Calculations on RaB2C2 (P4/mbm) with r2SCAN yield a V/N of 14.0 Å³ per atom.
With PBE, we obtain for Li2SnS3 (C2/m) a V/N of 18.6 Å³ per atom. Experiment gives Li2SnS3 (C2/c) a volume of 18.06 Å³/atom (296 K, diffraction).
Calculations on GaVO4 (C2221) with r²SCAN+U yield a V/N of 18.1 Å³ per atom.
With r²SCAN+rVV10, we obtain for AuAlO3 (C2/m) a V/N of 12.2 Å³ per atom.
With PBE, we obtain for TiAl4C4 (P-3m1) a V/N of 11.3 Å³ per atom.
With r2SCAN, we obtain for Rh2Pt5B (P3m1) a V/N of 13.9 Å³ per atom.
Calculations on Na2PtS3 (C2/m) with HSEsol yield a V/N of 18.7 Å³ per atom.
With r2SCAN, we obtain for L12 TiPt3 (Pm-3m) a V/N of 15.1 Å³ per atom. When TiPt3 (Pm-3m) is measured, the volume is 14.80 Å³/atom (diffraction).
With r²SCAN+rVV10, we obtain for RbNaCu2O4 (P21/m) a V/N of 15.8 Å³ per atom.
With r2SCAN, we obtain for K2SnSeS (Pnma) a V/N of 33.0 Å³ per atom.
Calculations on GeF4 (I-43m) with r²SCAN+rVV10 yield a V/N of 14.6 Å³ per atom. Experimentally, it has a volume of 16.50 Å³/atom (diffraction).
Calculations on Ag3PS4 (C2) with r²SCAN+rVV10 yield a V/N of 20.8 Å³ per atom. As measured, Ag3PS4 (Pmn21) has a volume of 21.32 Å³/atom (diffraction).
Calculations on ZnPtSeO6 (P312) with r2SCAN yield a V/N of 10.6 Å³ per atom.
Calculations on Cs2KAg2Cl5 (Immm) with HSE06 yield a V/N of 33.3 Å³ per atom.
With r2SCAN, we obtain for Mo3Re (Pm-3n) a V/N of 15.6 Å³ per atom.
With r²SCAN+rVV10, we obtain for CoS3 (Pnnm) a V/N of 15.3 Å³ per atom.